Computed values

* Cd2OSe [No. 122]: r²SCAN V/N 22 Å3/atom
* Fe4MnSiB2 [No. 140]: r²SCAN V/N 10 Å3/atom
* Sr(BH4)2 [Pbcn]: r²SCAN V/N 10 Å3/atom
* MgBaSbF [No. 129]: r²SCAN+rVV10 V/N 26 Å3/atom
* Zn3Rb2S4 [No. 72]: r²SCAN V/N 24 Å3/atom
* P2TeO6F2 [No. 147]: r²SCAN+rVV10 V/N 14 Å3/atom
* PdGeF6 [No. 148]: r²SCAN V/N 12 Å3/atom
* FePSe [No. 14]: r²SCAN V/N 14 Å3/atom
* CdAg2GeO4 [No. 82]: r²SCAN V/N 14 Å3/atom
* Zn2MgS3 [No. 36]: r²SCAN V/N 21 Å3/atom
* InLuO3 [No. 185]: r²SCAN V/N 14 Å3/atom
* Sr2BaTe3 [No. 164]: r²SCAN+rVV10 V/N 39 Å3/atom
* Mg5CaS6 [No. 12]: r²SCAN V/N 19 Å3/atom
* In2GeS4 [Pnma]: r²SCAN V/N 23 Å3/atom
* CsBa2Cr2F11 [I4/mmm]: r²SCAN+U V/N 17 Å3/atom [expt.: volume 17.24 Å³/atom (293 K, diffraction)]
* Li6O(PO4)Br [F-43m]: r²SCAN V/N 11 Å3/atom
* Te2Se [No. 186]: r²SCAN+rVV10 V/N 30 Å3/atom
* dysprosium arsenate [No. 141]: r²SCAN V/N 13 Å3/atom [expt.: volume 13.10 Å³/atom (diffraction)]
* AuLa3SiS7 [No. 173]: r²SCAN V/N 23 Å3/atom
* sodium octafluoroprotactinate(V) [No. 139]: r²SCAN V/N 13 Å3/atom [expt.: volume 13.38 Å³/atom (100 K, diffraction)]
* pyrochlore Mn2Tl2O7: r²SCAN+U V/N 11 Å3/atom
* PdDy2BaO5 [No. 127]: r²SCAN V/N 14 Å3/atom [expt.: volume 13.93 Å³/atom (diffraction)]
* antimony selenide [No. 167]: r²SCAN+rVV10 V/N 30 Å3/atom [expt.: Sb2Se3 (Pnma): volume 27.09 Å³/atom (diffraction)]
* cubic perovskite cesium calcium bromide [No. 221]: r²SCAN+rVV10 V/N 36 Å3/atom